Crystal & Space group & experimental value & Functional & V/N [Å^3/atom] \\
\hline
RbTi2(PO4)3 & R-3c & volume = 12.97 Å³/atom (295 K, diffraction) & rVV10 & 13.5 \\